DFT results

## Br2 Cl1 H2 O1 (P1)
optB86b-vdW results
E$_f$: -0.53 eV/atom

## B2 Mn1 O6 V1 (P$\bar{1}$)
r2SCAN+U results
E$_f$: -2.50 eV/atom

## rhenium ditelluride (P$\bar{1}$)
r2SCAN+rVV10 results
E$_f$: -0.11 eV/atom

## Lu2 Ni3 (Cmce)
r²SCAN results
E$_f$: -0.44 eV/atom

## beryllium bromide (Pca2$_1$)
HSE06+D3 results
E$_f$: -0.91 eV/atom
experiment: BeBr2 (Ibam): formation enthalpy = -355.6 kJ/mol (298 K)

## Ca2 Co3 O8 (P$\bar{1}$)
r2SCAN+U+rVV10 results
E$_f$: -1.73 eV/atom

## Cr1 I4 Li2 (C2/m)
r2SCAN+rVV10 results
E$_f$: -1.03 eV/atom

## Fe4 Ga4 Ge2 Mn2 Sc1 (Immm)
r²SCAN results
E$_f$: -0.28 eV/atom

## Co3 Fe1 Mn6 (P4/nmm)
r²SCAN results
E$_f$: -0.15 eV/atom

## Gd1 Zn3 (Pnma)
GGA-PBE results
E$_f$: -0.36 eV/atom

## F6 Ni1 Tc1 (I4/m)
r2SCAN+U results
E$_f$: -2.40 eV/atom

## Cr1 Mn1 O4 Zn1 (P4$_3$)
r²SCAN results
E$_f$: -2.11 eV/atom

## Cl6 Cs3 In1 (P2$_1$/c)
r2SCAN+rVV10 results
E$_f$: -2.04 eV/atom

## BaRu2S2 (I4/mmm)
r²SCAN results
E$_f$: -0.86 eV/atom

## Ga2AlTe3 (C2/m)
r2SCAN+rVV10 results
E$_f$: -0.42 eV/atom

## Au2 Ca1 Gd1 Ge2 (P3m1)
r²SCAN results
E$_f$: -0.81 eV/atom

## Ag3Mg8Al3S14 (C2/m)
HSEsol results
E$_f$: -1.26 eV/atom

## FePO4 (P1)
r2SCAN+U results
E$_f$: -2.16 eV/atom
experiment: FePO4 (phase not stated): formation enthalpy = -1297 kJ/mol

## Cs2PbNiF6 (Fm-3m)
r2SCAN+U results
E$_f$: -2.68 eV/atom

## Ge1 Hg1 Po4 Rb2 (I$\bar{4}$2m)
r2SCAN+rVV10 results
E$_f$: -0.48 eV/atom

## B1 Bi2 Cs1 S5 (P2$_1$/m)
r2SCAN+rVV10 results
E$_f$: -0.71 eV/atom

## Nb3 S5 (P1)
GGA-PBE results
E$_f$: -1.16 eV/atom

## Cu5 Fe1 S12 (P2/m), no spin
GGA-PBE results
E$_f$: -0.15 eV/atom

## Cu1 Na2 Sb1 (Cmcm)
HSE results
E$_f$: -0.39 eV/atom

## iridium monophosphide (P6$_3$/mmc), no spin
GGA-PBE results
E$_f$: -0.31 eV/atom

## Cl5 Cs3 Hg1 (P222$_1$)
r2SCAN+rVV10 results
E$_f$: -1.82 eV/atom

## arsenic trioxide (Fdd2)
r2SCAN+rVV10 results
E$_f$: -1.27 eV/atom
experiment: As2O3 (phase not stated): formation enthalpy = -155 kcal/mol (298 K)

## Sr2PtH6 (I4/mmm)
r²SCAN results
E$_f$: -0.58 eV/atom

## Mn3 Na4 O9 Si2 (P$\bar{6}$2m)
r2SCAN+U results
E$_f$: -2.32 eV/atom

## As2 Cu1 Mn2 Ni1 (P$\bar{6}$2m)
r²SCAN results
E$_f$: -0.31 eV/atom

## columbite-type calcium metaniobate
HSE results
E$_f$: -2.97 eV/atom
experiment: formation enthalpy = -2664 kJ/mol (powder, 298.15 K)

## ErAsTe (Pnma)
r²SCAN results
E$_f$: -1.32 eV/atom